{"formula": "TiMnRh2", "sg": "Fm-3m", "xc": "r²SCAN+rVV10", "net magnetic moment μ [Bohr magnetons per atom]": 1.23}
{"formula": "PtTlY2", "sg": "#11", "xc": "r²SCAN", "E_form [eV per atom]": -0.91}
{"formula": "MoN4Nb2Ti", "sg": "#166", "xc": "GGA-PBE", "E_form [eV per atom]": -1.06}
{"formula": "O4RhV", "sg": "#109", "xc": "DD-r²SCANH with spin-orbit coupling", "computed electronic band gap [eV]": 0.81}
{"formula": "TaCo2Be", "sg": "Fm-3m", "xc": "r²SCAN", "volumetric mass density [g/cm3]": 10.83, "E_hull (compound itself excluded from the hull) [meV atom⁻¹]": 7, "atomization energy per atom [eV per atom]": 5.53, "DOS at the Fermi level [per eV per atom]": 0.24}
{"formula": "BeGe2N4Zn", "sg": "#82", "xc": "r²SCAN+rVV10", "volumetric mass density [g/cm3]": 5.62, "E_hull (compound itself excluded from the hull) [meV atom⁻¹]": 37, "atomization energy per atom [eV per atom]": 4.68}
{"formula": "BaLi4Te3", "sg": "#123", "xc": "GGA-PBEsol", "volumetric mass density [g/cm3]": 4.46}
{"formula": "Cl6CrCuRb2", "sg": "#225", "xc": "r²SCAN+U", "maximum local moment m_max [μ_B]": 2.95, "net magnetization [T]": 0.00, "energy by which FM order is favored over the best competing order [meV per magnetic atom]": -8.3}
{"formula": "I", "sg": "#229", "lab value": "I (Cmce): volume = 41.15 Å³/atom (100 K, diffraction)", "xc": "GGA-PBE", "V/N [A^3/atom]": 45.5}
{"formula": "O3SeSr", "sg": "#14", "xc": "GGA-PBE", "volumetric mass density [g/cm3]": 4.14, "atomization energy per atom [eV per atom]": 4.55}
{"formula": "CsF2Tl", "sg": "#15", "xc": "r²SCAN+rVV10", "bulk modulus B0 [GPa]": 24}
{"formula": "CsCu2H3", "sg": "Cmcm", "xc": "HSE", "computed electronic band gap [eV]": 2.64}
{"formula": "Co2MnRu", "sg": "#216", "xc": "r²SCAN", "E_form [eV per atom]": 0.06}
{"formula": "Al5Os4", "sg": "#139", "xc": "r²SCAN", "net magnetic moment μ [Bohr magnetons per atom]": 0.00}
{"formula": "Al4FeRe", "sg": "#65", "xc": "r²SCAN", "volumetric mass density [g/cm3]": 7.06, "atomization energy per atom [eV per atom]": 4.68, "DOS at the Fermi level [per eV per atom]": 0.282}
{"formula": "LaMn4Sn2", "sg": "#129", "xc": "r²SCAN", "E_form [eV per atom]": -0.31}
{"formula": "BaF6Ni", "sg": "#166", "xc": "r²SCAN", "V/N [A^3/atom]": 13.5}
{"formula": "O4Tl2W", "sg": "#227", "xc": "HSE", "computed smallest direct gap [eV]": 2.62}
{"formula": "Ca5O11Y4", "sg": "#12", "xc": "HSE", "computed electronic band gap [eV]": 5.08}
{"formula": "AgPRb2S4", "sg": "#70", "xc": "r²SCAN+rVV10", "net magnetic moment μ [Bohr magnetons per atom]": 0.00}
{"formula": "GePa3", "sg": "#221", "xc": "r²SCAN", "volumetric mass density [g/cm3]": 14.19, "atomization energy per atom [eV per atom]": 6.07, "DOS at the Fermi level [per eV per atom]": 1.87}
{"formula": "SrAuIn", "sg": "Pnma", "xc": "GGA-PBE", "E_form [eV per atom]": -0.66}
{"formula": "LiGaS2", "sg": "Pna21", "xc": "G0W0@r²SCAN, before the exciton", "one-shot GW bandgap before subtracting the exciton binding energy [eV]": 4.95}
{"formula": "BaNa2O6Si2", "sg": "#4", "xc": "an optimally tuned hybrid with spin-orbit coupling", "computed electronic band gap [eV]": 8.12}